{"compound": "Zr₆TiN₇", "space_group": "R-3m", "method": "PET-OMat-S (machine-learned potential)", "volume [Å³ per atom]": 11.8}
{"compound": "HfSn3O8", "space_group": "Cmmm", "method": "r2SCAN", "volume [Å³ per atom]": 12.2}
{"compound": "In₂As₂AlP₅", "space_group": "R3m", "method": "PET-OMat-S (machine-learned potential)", "volume [Å³ per atom]": 23.8}
{"compound": "Cu₃As", "space_group": "Pm-3m", "method": "SCAN", "volume [Å³ per atom]": 12.4, "lab value": "Cu3As (P-3c1): volume = 13.48 Å³/atom (diffraction)"}
{"compound": "tetragonal rutile SnO₂", "method": "rev-vdW-DF2", "volume [Å³ per atom]": 12.7, "lab value": "volume = 11.92 Å³/atom (diffraction)"}
{"compound": "rutile NbO₂", "space_group": "P4₂/mnm", "method": "vdW-DF2", "volume [Å³ per atom]": 12.6, "lab value": "NbO2 (I41/a): volume = 11.72 Å³/atom (diffraction)"}
{"compound": "AlBiFe₂O₆", "space_group": "R3", "method": "PBE", "volume [Å³ per atom]": 11.3}
{"compound": "Au₂Br₃", "space_group": "R-3c", "method": "PET-OMat-S (machine-learned potential)", "volume [Å³ per atom]": 26.9}
{"compound": "CaPtCdSn", "space_group": "Amm2", "system": "biaxially strained by -3% in the (010) plane", "method": "MACE-MPA-0 (machine-learned potential)", "volume [Å³ per atom]": 22.1}
{"compound": "alpha-Ta₂C", "space_group": "P-3m1", "method": "PBE", "volume [Å³ per atom]": 13.9, "lab value": "volume = 13.77 Å³/atom (293 K, diffraction)"}
{"compound": "zinc-blende SiGe", "space_group": "F-43m", "system": "biaxially strained by +2.4% in the (110) plane", "method": "PBE+rVV10L", "volume [Å³ per atom]": 22.8}
{"compound": "AuC6", "space_group": "P6/mmm", "system": "at 3 GPa", "method": "GFN1-xTB (tight binding)", "remark": "doubtful: it relaxed to a cell whose proportions differ from the given one's by over 8%", "volume [Å³ per atom]": 12.2}
{"compound": "NbP", "space_group": "I4₁md", "method": "PET-MAD-S 1.6+D3(BJ) (machine-learned potential)", "volume [Å³ per atom]": 15.7}
{"compound": "SrCaPbTiO₆", "space_group": "I-4", "method": "PBEsol", "volume [Å³ per atom]": 12.8}
{"compound": "SnZn₂Te₃", "space_group": "P3m1", "system": "external pressure of 2 GPa", "method": "PET-MAD-S 1.6 (machine-learned potential)", "volume [Å³ per atom]": 31.5}
{"compound": "TaWSi₄", "space_group": "Cmmm", "method": "PBE", "volume [Å³ per atom]": 14.2}